Simulation summary

With HSE06+D3(BJ), we obtain for LaBiO2I2 (space group P4mm) (remark: without LO-TO splitting) a highest zone-center phonon of 465 cm-1.
With HISS, we obtain for rhombohedral Al<sub>2</sub>As<sub>3</sub>In<sub>5</sub>P<sub>4</sub> (space group R3m) (remark: without LO-TO splitting) a highest zone-center phonon of 453 cm-1.
With DFT (PBEsol), we obtain for tetragonal ordered GaAs<sub>0.8</sub>Sb<sub>0.2</sub> (space group I-4m2) (remark: without LO-TO splitting) a highest zone-center phonon of 266 cm-1.
With HSE03, we obtain for orthorhombic nickel monoboride (space group Cmcm) (remark: without LO-TO splitting) a highest zone-center phonon of 796 cm-1.
Calculations on hexagonal AcCsSe<sub>2</sub> (space group P6<sub>3</sub>/mmc) (constrained to the CsAcS<sub>2</sub> lattice) with DFT-LDA (remark: without LO-TO splitting) yield a highest zone-center phonon of 183 cm-1.
Calculations on Ba2Te2SeS (space group P1) (+2.4% biaxial strain in the (001) plane) with DFT (PBEsol) (remark: without LO-TO splitting) yield a highest zone-center phonon of 231 cm-1.
Calculations on trigonal Mn<sub>2</sub>Sb<sub>2</sub>Sr (space group P-3m1) (biaxial ε<sub>∥</sub> = +2%, (0001) plane) with DFT (PBEsol) (remark: not the ground state; without LO-TO splitting) yield a highest zone-center phonon of 232 cm-1.
With r2SCAN meta-GGA, we obtain for CaBiAsO6 (space group P312) (+0.5% biaxial strain in the (11-20) plane) (remark: without LO-TO splitting) a highest zone-center phonon of 660 cm-1.
With MEAM (force field), we obtain for L12 Co<sub>3</sub>Ti (biaxial ε<sub>∥</sub> = -1.2%, (111) plane) (remark: without LO-TO splitting) a highest zone-center phonon of 291 cm-1.
With HSE06+D3, we obtain for trigonal bismuthyl fluoride (space group P3m1) (remark: without LO-TO splitting) a highest zone-center phonon of 365 cm-1.
Calculations on AsSb3Se3Te3 (space group Pm) with DFT-LDA (remark: without LO-TO splitting) yield a highest zone-center phonon of 197 cm-1.
Calculations on trigonal Mn<sub>6</sub>N (space group P-31m) with DFT (PBEsol) (remark: without LO-TO splitting) yield a highest zone-center phonon of 688 cm-1.
With r2SCAN meta-GGA, we obtain for BaMgAu2 (space group R-3m) (remark: without LO-TO splitting) a highest zone-center phonon of 245 cm-1.
Calculations on orthorhombic ordered GaP<sub>0.75</sub>Sb<sub>0.25</sub> (space group Amm2) (constrained to the In<sub>4</sub>P<sub>3</sub>Sb lattice) with DFT (PBEsol) (remark: without LO-TO splitting) yield a highest zone-center phonon of 271 cm-1.
Calculations on tetragonal F<sub>2</sub>Sr<sub>2</sub>Te<sub>2</sub>Zn (space group P-4m2) with WC (remark: without LO-TO splitting) yield a highest zone-center phonon of 273 cm-1.
Calculations on tetragonal CsNb<sub>3</sub>O<sub>10</sub>Sr<sub>2</sub> (space group P4/mmm) with DFT (PBEsol) (remark: without LO-TO splitting) yield a highest zone-center phonon of 926 cm-1.
Calculations on BaCdSn (space group P63/mmc) with r2SCAN meta-GGA (remark: without LO-TO splitting) yield a highest zone-center phonon of 152 cm-1.
Calculations on rhombohedral La<sub>2</sub>O<sub>6</sub>PdZn (space group R-3) with MACE-MPA-0+D3(BJ) (machine-learned potential) (remark: without LO-TO splitting) yield a highest zone-center phonon of 567 cm-1.
Calculations on tetragonal AgC<sub>2</sub>K (space group P4/mmm) (biaxial ε<sub>∥</sub> = -1.5%, (110) plane) with DFT (PBEsol) (remark: without LO-TO splitting) yield a highest zone-center phonon of 2026 cm-1. Experimentally, unstrained AgC2K (P4/mmm) has a highest zone-centre phonon of 1963 cm⁻¹ (Raman).
Calculations on cubic C<sub>2</sub>GeN<sub>4</sub> (space group Pn-3m) (constrained to the SiC<sub>2</sub>N<sub>4</sub> lattice) with PET-MAD-S 1.6+D3(BJ) (machine-learned potential) (remark: without LO-TO splitting) yield a highest zone-center phonon of 2638 cm-1.
Calculations on delafossite LaCuO2 (space group R-3m) (-1.2% biaxial strain in the (0001) plane) with PBEsol+U (remark: without LO-TO splitting) yield a highest zone-center phonon of 638 cm-1. In experiments on unstrained LaCuO2 (3-layer polytype, R-3m), the highest zone-centre phonon is 652 cm⁻¹ (powder, Raman).
With r2SCAN meta-GGA, we obtain for monoclinic CdGeLi<sub>2</sub>Se<sub>2</sub>Te<sub>2</sub> (space group C2) (remark: without LO-TO splitting) a highest zone-center phonon of 358 cm-1.
Calculations on Ti2V3C4 (space group C2/m) (at 4 GPa) with r2SCAN meta-GGA (remark: without LO-TO splitting) yield a highest zone-center phonon of 760 cm-1.
With PBEsol+D3, we obtain for tetragonal BiLi<sub>2</sub>Mg<sub>2</sub>Sb (space group P4mm) (remark: without LO-TO splitting) a highest zone-center phonon of 337 cm-1.
Calculations on cubic NPtTa<sub>3</sub> (space group Pm-3m) with DFT (PBEsol) (remark: without LO-TO splitting) yield a highest zone-center phonon of 675 cm-1.
Calculations on NaLa2C3O9F (space group P-6m2) with r2SCAN+D3(BJ) (remark: without LO-TO splitting) yield a highest zone-center phonon of 1493 cm-1.
With HSE06+D3(BJ), we obtain for rhombohedral ClHSZr (space group R3m) (+2.4% [1-100] uniaxial strain, lateral dimensions fixed) (remark: without LO-TO splitting) a highest zone-center phonon of 1391 cm-1.
Calculations on orthorhombic Li<sub>3</sub>NbSe<sub>2</sub>Te<sub>2</sub> (space group Cmm2) with DFT (PBEsol) (remark: without LO-TO splitting) yield a highest zone-center phonon of 401 cm-1.
With DFT (PBEsol), we obtain for eta-N<sub>2</sub>Ti<sub>3</sub> (space group R-3m) (remark: without LO-TO splitting) a highest zone-center phonon of 562 cm-1.
Calculations on triclinic CdMg<sub>2</sub>S<sub>2</sub>Se<sub>4</sub>Zn<sub>3</sub> (space group P1) (biaxial ε<sub>∥</sub> = -4.5%, (100) plane) with r2SCAN meta-GGA (remark: without LO-TO splitting) yield a highest zone-center phonon of 385 cm-1.
Calculations on trigonal As<sub>2</sub>Ge<sub>2</sub>S<sub>5</sub> (space group P-3m1) with rVV10 (remark: without LO-TO splitting) yield a highest zone-center phonon of 290 cm-1.
Calculations on InAl2BAs4 (space group R3m) with GFN1-xTB (tight binding) (remark: without LO-TO splitting) yield a highest zone-center phonon of 598 cm-1.